First-principles data

When YSeI (Pmmn) is calculated with r2SCAN+D3(BJ), the cell volume per atom is 35.3 A^3/atom.
Experiment gives unstrained AuAl2 (Fm-3m) a volume of 18.00 Å³/atom (diffraction). We ran SCAN on purple plague (AuAl2) (Fm-3m) (-1% biaxial strain in the (111) plane) and found that its cell volume per atom is 17.6 A^3/atom.
As measured, PdSe2 (Pbca) at ambient pressure has a volume of 21.20 Å³/atom (diffraction). We ran vdW-DF3-opt2 on PdSe2 (P2_1/c) (P = 3 GPa) and found that its cell volume per atom is 20.1 A^3/atom.
We ran PET-OMAD-S (machine-learned potential) on Al7P2As5 (R3m) and found that its cell volume per atom is 22.2 A^3/atom.
When Ta3W2Ti (P4/mmm) is calculated with EAM (force field), the cell volume per atom is 17.1 A^3/atom.
We ran PET-MAD-S 1.6 (machine-learned potential) on Na2CdF6 (Fm-3m) and found that its cell volume per atom is 13.8 A^3/atom.
We ran HSE06 on CaMgGe (P4/nmm) and found that its cell volume per atom is 23.8 A^3/atom.
We ran MACE-MPA-0 (machine-learned potential) on LiAgPb2I6 (R3) and found that its cell volume per atom is 39.3 A^3/atom.